{"formula": "Sc2Te3", "sg": "C2/c", "case": "(010) surface, 18.3 Å film", "xc": "N12", "ionization energy [eV]": 4.54}
{"formula": "caesium hexachloroosmate", "sg": "Fm-3m, no. 225", "case": "(111) surface plane, film thickness 11.7 Å", "xc": "TASK", "work function [eV]": 4.77}
{"formula": "α-Sn", "sg": "Fd-3m", "case": "Mg substituting for Sn, 1 in 32", "xc": "PBEsol", "substitution energy [eV]": 0.77}
{"formula": "Ti13Ni2", "sg": "P-1, no. 2", "xc": "EAM (force field)", "remark": "without LO-TO splitting", "highest zone-center phonon [cm⁻¹]": 301}
{"formula": "A15 Mo3Sn", "sg": "Pm-3n, no. 223", "case": "Be_Sn center, 1-in-8 replacement", "xc": "r2SCAN", "density of states within about 0.4 eV of the Fermi level [states/eV per atom]": 0.527}
{"formula": "LaNiSb", "sg": "P6_3/mmc, no. 194", "case": "(11-20) surface plane, film thickness 8.7 Å", "xc": "HSEsol", "calculated band gap [eV]": 0.44}
{"formula": "rhombohedral perovskite BiAlO3", "xc": "HSE06", "calculated widest gap near the Fermi level [eV]": 4.151, "calculated gap between filled and empty levels [eV]": 4.151}
{"formula": "Ba3SrTa2O9", "sg": "P-3m1, no. 164", "xc": "r2SCAN", "lattice constant a [Å]": 5.968, "density [g/cm³]": 7.136, "mean distance to the nearest neighbour [Å]": 2.185, "mean distance from Ta to its 6 nearest neighbours [Å]": 2.016, "lab value": "a = 5.95, c = 7.47 Å (powder)"}
{"formula": "double perovskite Ba2CdWO6", "sg": "Fm-3m, no. 225", "case": "Li_Cd center, 1-in-4 replacement", "xc": "r2SCAN+D3(BJ)", "remark": "doubtful", "net spin moment of the cell [μB]": 1}
{"formula": "Mg2Zn3STe4", "sg": "R3m, no. 160", "case": "(11-20) surface plane, film thickness 8.6 Å", "xc": "LDA", "surface energy [J/m²]": 0.47}
{"formula": "HfZr6In", "sg": "P-6m2, no. 187", "xc": "PET-MAD-S 1.6 (machine-learned potential)", "shear modulus (Hill average) [GPa]": 12.34, "Young's modulus (Hill average) [GPa]": 35.33, "elastic constant C11 [GPa]": 101.8, "elastic constant C12 [GPa]": 98.62, "elastic constant C13 [GPa]": 55.17, "elastic constant C33 [GPa]": 153.3}
{"formula": "Ti2CoNiPt4Al4", "sg": "Cm, no. 8", "xc": "PBEsol", "remark": "doubtful: the average over energy may be far from the value at the Fermi level itself, and can even change the other way", "density of states within about 0.4 eV of the Fermi level [states/eV per atom]": 0.683}
{"formula": "Nb3N2", "sg": "R-3c, no. 167", "case": "H_i× center, 40 atoms per supercell", "xc": "r2SCAN", "largest shift of a host atom [Å]": 0.032}
{"formula": "Ca2Au3Al4Si2", "sg": "Cmmm, no. 65", "case": "(110) surface plane, film thickness 12.2 Å", "xc": "r2SCAN", "surface energy [J/m²]": 1.11}
{"formula": "In5Sn6", "sg": "C2/m", "xc": "r2SCAN", "volume [Å³ per atom]": 27.9}
{"formula": "MgPbSn4Se6", "sg": "P2/m, no. 10", "case": "Vac_Se× center (site 2 of 4), relative to the pure elements, supercell of 24 atoms", "xc": "HSE06", "remark": "doubtful: it includes the strain energy of another functional's geometry", "formation energy [eV]": 2.19}